Ca3Cu2Zn2P4 in P-3m1, uniaxial strain ∥ [0001]: -3% by DFT-r2SCAN -> calculated band gap 0.33 eV
B4P3N in Imm2, +1% equibiaxial strain in (010) by evGW@r2SCAN -> calculated band gap 1.14 eV
magnesium chromate in Cmcm by sX-LDA -> calculated band gap 3.64 eV
SrPdH2 in R-3m, cell parameters taken from BaPdH2 by BEEF-vdW -> calculated band gap 1.20 eV
Ti3Sn in Cmcm by DFT-HSE06 -> calculated band gap 0.00 eV
VRh in Pm-3m by WC -> calculated band gap 0.00 eV
InAu2Bi in Pm, 8 GPa by DFT-HSE06 (remark: doubtful: it relaxed to a cell whose proportions differ from the given one's by over 8%) -> calculated band gap 0.00 eV
Nb4C3N in Cmmm, cell parameters taken from Hf4C3N by DFT-HSE06 -> calculated band gap 0.00 eV
ordered Mg0.6Cd0.4O in C2/m, cell parameters taken from Mg3Zn2O5 by DFT-HSE06 -> calculated band gap 3.67 eV
Sc7InO12 in Pm by r2SCAN0 -> calculated band gap 5.40 eV
Rb3TlCl4 in I4/mmm by DSH+SOC -> calculated band gap 5.80 eV
ordered Sc0.5Al0.5N in P4/mmm, -1.2% equibiaxial strain in (001) by DFT-HSE06 -> calculated band gap 1.77 eV
zinc germanium arsenide in R3m by vdW-DF-cx -> calculated band gap 0.00 eV [expt.: ZnGeAs2 (chalcopyrite, I-42d): band gap = 1.15 eV (at Γ)]
CsH2I in Pmmn, +0.8% biaxial strain in the (001) plane by HISS -> calculated band gap 5.85 eV
ordered ZnS0.4Se0.4Te0.2 in R3m by HSE12+SOC -> calculated band gap 1.22 eV
ordered ZnS0.2Te0.8 in R3m, shear strain of +3.38% between the [11-20] and [0001] directions by DD-r2SCANH -> calculated band gap 1.66 eV
Sr2CdAu in Amm2 by LDA+SOC -> calculated band gap 0.00 eV
copper(I) tetrabromoaluminate in I-4 by DFT-HSE06 -> calculated band gap 4.19 eV [expt.: CuAlBr4 (P-42c): optical gap = 4.39 eV (powder, diffuse reflectance onset)]
HfSiGe2O8 in C2/m by AM05 -> calculated band gap 2.29 eV
Sn3TeSe8 in R-3m, shear strain of +1.5% between the [11-20] and [0001] directions by vdW-DF-cx -> calculated band gap 0.00 eV
ordered In0.75Al0.25As0.75Sb0.25 in Pmm2, 1.5 GPa by DFT (LDA) -> calculated band gap 0.00 eV
Ge2SiN4 in Fd-3m, +3% equibiaxial strain in (111) by DD-RSH-CAM -> calculated band gap 3.08 eV
ordered Rb1.5K0.5S in P-4m2 by PBE0-1/3 -> calculated band gap 4.20 eV
Au2B in P6_3/mmc, cell parameters taken from Pt2B by DFT-HSE06 -> calculated band gap 0.00 eV
CdZn2S2Se in Cmc21 by DFT-HSE06 -> calculated band gap 2.62 eV
ordered In0.5Al0.5P0.25As0.75 in P3m1 by DFT-r2SCAN -> calculated band gap 1.27 eV
ordered Ba0.25Sr0.75SnO3 in P4/mmm by GW (G₀W₀@r2SCAN) -> calculated band gap 3.27 eV
Ga2AlNSb2 in P3m1 by DFT (LDA) -> calculated band gap 0.00 eV
VNbCSn in P-3m1 by OFR2 -> calculated band gap 0.00 eV
B19 MoPt, -0.8% equibiaxial strain in (010) by DFT-HSE06 -> calculated band gap 0.00 eV
CaAl2Te4 in P4/nbm by HISS+SOC -> calculated band gap 2.13 eV
ordered Mg0.25Cd0.75O in P-43m, uniaxial strain ∥ [110]: +1.5% by DFT-HSE06 -> calculated band gap 1.79 eV